Formula, Symmetry, System, Functional, Remark, Result, experiment
aluminum selenate, "R-3, no. 148", "(10-14) slab, O-terminated, with O and AlO beneath", r2SCAN, -, out-of-plane displacement of outer oxygen atoms (positive away from the slab centre) 0.08 Å, -
chalcopyrite silver gallium telluride, -, "Ag–Ga antisite pair, charge: 0", r2SCAN+rVV10, -, energy required to interchange two atoms on nearby lattice sites 1.13 eV, -
rutile SnO2, P42/mnm, F on O's site next to a vacancy of Sn, r2SCAN, F_O–v_Sn can rearrange into a lower defect; v_Sn can rearrange into a lower defect, binding energy E_b for F_O^+1 + V_Sn^-3 -> (F_O–V_Sn)^-2 (> 0 is attractive) 2.42 eV, -
La2ZnTiO6, P21/c, "La vacancy, in the growth that favours it most", r2SCAN with HSE06 band edges, further charges may be stable, charge-state +3 formation energy (E_F at the VB maximum) 3.36 eV; charge-state +2 formation energy (E_F at the VB maximum) 3.15 eV; charge-state +1 formation energy (E_F at the VB maximum) 4.03 eV; charge-state 0 formation energy (E_F at the VB maximum) 5.11 eV; charge-state -1 formation energy (E_F at the VB maximum) 6.18 eV; charge-state -3 formation energy (E_F at the VB maximum) 7.66 eV, -
germanium disulfide, "P42/nmc, no. 137", -, r2SCAN+rVV10, -, mean atomic volume 22.2 Å³/atom, GeS2 (I-42d): volume 22.88 Å³/atom (diffraction)
Ba2MnTaO6, "I4/mmm, no. 139", "(001) slab, terminated by a half-occupied layer of Ba, with O beneath, from the bulk band edges", r2SCAN+U, -, IP 3.61 eV, -
TiNiBi, "Pmma, no. 51", -, r2SCAN+rVV10, -, E_exf 30.5 meV/Å^2; exfoliation energy per atom 61 meV atom⁻¹; E_exf (lower-energy stacking) 31.6 meV/Å^2; monolayer density of states at the Fermi level 0.62 per eV per atom; monolayer work function 4.08 eV, -
CaZn3O4, "Cm, no. 8", "lithium-for-zinc substitution (Li_Zn), site 2a: 0.24 0 0.89", r2SCAN with HSE06 band edges, -, (0/−1) CTL above the VBM 0.92 eV; (0/−1) CTL below the CBM 2.10 eV, -